DFT results

We ran PET-OMat-S (machine-learned potential) on MgY2Se4 (space group P-6m2) and found that its V/N is 33 A^3/atom. We ran PBEsol on MgZnSn2O6 (space group R3) and found that its hole effective mass (harmonic mean over directions) is 2.028 m_e, its Hill shear modulus is 63.51 GPa, its E_Hill is 167.7 GPa, its c11 is 289.2 GPa and its c12 is 135.8 GPa. We ran PET-MAD-S 1.6+D3(BJ) (machine-learned potential) on HfPtS4 (space group P2/m) and found that its V/N is 21 A^3/atom. When La3Ti2N3O4 (space group I-4m2) is calculated with LDA, the V/N is 13 A^3/atom. We ran PW91 on Ti (space group Fm-3m) and found that its DOS near EF (about ±0.2 eV) is 1.718 states/eV per atom, its mean carrier speed at the Fermi energy is 3.411 10⁵ m/s, its Hill shear modulus is 34.41 GPa, its E_Hill is 93.30 GPa, its c11 is 128.2 GPa and its c12 is 97.76 GPa. Experimentally, Ti (P63/mmc) has a shear modulus of 45 GPa (polycrystal, 298 K, commercial purity, grade 1, typical, torsion) and a Young's modulus of 120 GPa (polycrystal, 99.4 wt.% purity). We ran PBE on KLaSTe (space group R3m) and found that its c13 is 16.94 GPa, its c33 is 44.60 GPa and its c44 is 16.82 GPa. We ran PBEsol on rock-salt PbTe (space group Fm-3m) and found that its V/N is 33 A^3/atom. Measurements on it find a volume of 33.73 Å³/atom (diffraction). We ran HSE03 on Ag4In4Se7S (space group R3m) (on the lattice of Ag4Bi4Se7S) (remark: doubtful: the step to a band edge, which was taken from another method's bands, may not hold here) and found that its theoretical band gap is 0.0 eV. We ran PBEsol on Zn4SeTe3 (space group P-4m2) and found that its V/N is 27 A^3/atom. We ran vdW-DF-cx on MoP (space group P-6m2) (-3% biaxial strain in the (10-10) plane) (remark: without LO-TO splitting) and found that its highest Γ-point phonon frequency is 436 cm-1. As measured, unstrained MoP (P-6m2) has a highest zone-centre phonon of 409 cm⁻¹ (single crystal, Raman at room temperature). When SnZnO2 (space group P4mm) (6 GPa) is calculated with optB88-vdW+U, the electron effective mass m* is 0.40 m_e. We ran PBE on Ge3Sc2Se3Te3 (space group C2/m) and found that its V/N is 26 A^3/atom. We ran PBEsol+D3(BJ) on orthorhombic BaH2 and found that its hole effective mass (harmonic mean over directions) is 1.066 m_e. We ran PET-OMAD-S (machine-learned potential) on TaNb2V2N5 (space group R3m) (at 6 GPa) and found that its V/N is 10 A^3/atom. When SnSi5C6 (space group Cm) is calculated with GFN1-xTB (tight binding), the hole effective mass (harmonic mean over directions) is 0.774 m_e, the Hill shear modulus is 123.3 GPa, the E_Hill is 305.5 GPa, the Poisson's ratio (Hill) is 0.239 and the empirical-model Hv is 18.62 GPa. When Hg4SSe3 (space group P3m1) is calculated with AM05, the enthalpy of formation is -0.3 eV per atom. We ran PBE+D3 on 14H-SiC ((10-10)-plane biaxial strain: -1.5%) and found that its electron effective mass m* is 0.45 m_e. In experiments on unstrained SiC (alpha, wurtzite, P63mc), the electron mass is 0.6 m_e (300 K). When an ultrathin sheet of CdGeCl6 is calculated with PBEsol, the conduction band minimum below the vacuum level is 5.0 eV. We ran r2SCAN on AgCuNiSn (space group R3m) and found that its V/N is 15 A^3/atom. When CoCuSn2 (space group Pnnm) is calculated with SevenNet-0 (machine-learned potential), the bulk modulus K is 96 GPa. When Na2LiS3 (space group Amm2) is calculated with SCAN, the theoretical band gap is 1.0 eV. When InGaAl4P6 (space group C222) is calculated with PBEsol, the V/N is 21 A^3/atom. We ran r2SCAN on Co5Ni2SiGe3 (space group P-6m2) and found that its DOS near EF (about ±0.4 eV) is 0.661 states/eV per atom, its near-EF spin polarization is -31.16 % and its largest on-site spin moment is 1.288 μ_B. When SmFe2Pb2 (space group I4/mmm) is calculated with PBE, the DOS near EF (about ±0.2 eV) is 2.542 states/eV per atom, the near-EF spin polarization is 76.82 % and the largest on-site spin moment is 5.635 μ_B. When Mg2CdZnO4 (space group R3m) (at 3 GPa) is calculated with WC, the theoretical Eg (direct) is 1.578 eV. When Mg2PI (space group R3m) is calculated with PBE+D3(BJ), the lowest ω_opt(Γ) (< 0 if imaginary) is 49.52 cm-1. We ran PBEsol on a sheet of WMoO6 (+1.6% biaxial strain in its plane) and found that its hole effective mass (harmonic mean over directions) is 1.222 m_e, its energy relative to the unstrained structure is 5.122 meV/atom and its mean normal membrane stress (tension positive) is 2.970 N/m. When Ge2BiAsTe5 (space group P3m1) (on the lattice of Ge2SbAsTe5) is calculated with r²SCAN+rVV10, the theoretical Eg (direct) is 0.295 eV. When MgSnF4 (space group Pmn2_1) is calculated with GLLB-SC (remark: doubtful), the hole effective mass (harmonic mean over directions) is 2.424 m_e. We ran r2SCAN on BN (space group F-43m) (+1.5% uniaxial strain along [111]) and found that its V/N is 6 A^3/atom. Experimentally, unstrained BN (F-43m) has a volume of 5.91 Å³/atom (diffraction). When PtGe (space group P213) is calculated with PBEsol, the DOS near EF (about ±0.2 eV) is 0.315 states/eV per atom. When Ni is calculated with PBE, the magnetization M is 0.7 Bohr magnetons per atom. Measurements on it find a saturation moment per atom of 0.6 μB (bulk value).